| compound | symmetry | case | method | driving force to decompose in water at pH 7 and 0.6 V [eV per atom] | share of its atoms other than O and H that dissolve or leave as gas at pH 7 and 0.6 V [%] | volume of the solids with oxygen that it turns into at pH 7 and 0.6 V, over its own |
|---|---|---|---|---|---|---|
| Pd4ZnAl3 | I4/mmm | pH: 7 | a Pourbaix diagram (r2SCAN, with tabulated energies of ions and oxides) | 1.87 | 0.00 | 1.0 |